Benchmark for hexagonal OsB

Lattice constant a
- measured: 2.876 Å (WC type)
- calculated, r2SCAN meta-GGA: 2.883 Å

Lattice constant c
- measured: 2.871 Å (experimental value quoted from the source's ref. 10)
- measured: 2.873 Å
- calculated, r2SCAN meta-GGA: 2.866 Å

Bulk modulus
- measured: 431 GPa (powder)
- calculated, DFT (PBEsol): 377 GPa
- calculated, r2SCAN meta-GGA: 374 GPa
- calculated, the RPA on the bulk modulus (on r2SCAN's orbitals): 379 GPa
- calculated, PET-OMAD-S (machine-learned potential): 348.1 GPa